gallium arsenide (P4_2/mnm), +3.6% biaxial strain in the (001) plane / evGW0@r2SCAN / calculated lowest direct bandgap: 0.968 eV; vs experiment: unstrained GaAs (F-43m): band gap 1.5 eV (300 K)
BaSrZnGe (R3m) / PET-OMat-S (machine-learned potential) / C44: 0.94 GPa / Poisson's ratio (Voigt–Reuss–Hill average): 0.339 / v_L (polycrystal): 2.720 km s⁻¹ / aggregate shear-wave velocity V_S: 1.343 km s⁻¹ / θ_D^el: 136.2 K
ordered CaGa2Se2.5S1.5 (P1) / r2SCAN / CBM effective mass: 0.41 m₀
LaInGe (C2/m) / r2SCAN / ΔH_f: -0.68 eV per atom
BaNi2P2 (I4/mmm), +1.2% biaxial strain in the (001) plane / r2SCAN / calculated band gap E_g: 0.00 eV; vs experiment: unstrained BaNi2P2 (I4/mmm): band gap 0 eV (a metal, no gap)
magnetite (Fe3O4) (Fd-3m), +3% uniaxial strain along [001] / PBEsol+SOC / net magnetization: 1.85 μB per atom; vs experiment: unstrained Fe3O4 (spinel, Fd-3m): saturation moment per atom 0.6 μB
Nb3As (Pm-3n) / PBEsol / density of states N(E) averaged over approximately E_F ± 0.2 eV: 0.573 states/eV per atom
lithium aluminum telluride (P3m1) / PET-OMAD-S (machine-learned potential) / atomic volume: 26.0 A^3/atom
Ti3Ir2NiZn3 (P-62m) / HSE06 (remark: doubtful: the average over energy may be far from the value at the Fermi level itself, and can even change the other way) / density of states N(E) averaged over approximately E_F ± 0.2 eV: 0.611 states/eV per atom
tetragonal copper cadmium germanium selenide, -0.8% uniaxial strain along [100] / r2SCAN / c: 11.12 Å / density ρ: 5.655 g/cm^3 / average nearest-neighbour interatomic distance: 2.438 Å / minimum first-shell coordination distance d_min of Se: 2.406 Å / distance from selenium to the furthest atom in its first coordination sphere: 2.659 Å / mean strain normal to the load axis: 0.330 %; vs experiment: unstrained Cu2CdGeSe4 (I-42m): a = 5.747, c = 11.051 Å (powder X-ray diffraction); unstrained Cu2CdGeSe4 (stannite, I-42m): density 5.707 g/cm³ (300 K, X-ray)
Sr2CdSb2 (Cmc2_1), +1% uniaxial strain along [001] / r2SCAN / atomic volume: 34.3 A^3/atom
ordered KMg0.5Cd0.5P (P-4m2) / PET-OMAD-S (machine-learned potential) / C44: 15.34 GPa / Poisson's ratio (Voigt–Reuss–Hill average): 0.230 / v_L (polycrystal): 4.349 km s⁻¹ / aggregate shear-wave velocity V_S: 2.576 km s⁻¹ / θ_D^el: 292.1 K
MgCd2Zn3Te6 (P3m1) / evGW@r2SCAN / calculated band gap E_g: 2.23 eV
RbHBrI (Pm) / r2SCAN / density ρ: 2.876 g/cm^3 / average nearest-neighbour interatomic distance: 2.216 Å / length of lattice vector a: 5.199 Å / unit cell dimension b: 4.915 Å / c: 6.768 Å / cell angle beta (conventional cell): 101.7 °
BaSrCa2Li (P4/mmm), on the lattice of BaSrCa2Cu / HSE06 / calculated band gap E_g: 0.00 eV
InGa2AlSb4 (P-42m) / TASK / CBM effective mass: 0.06 m₀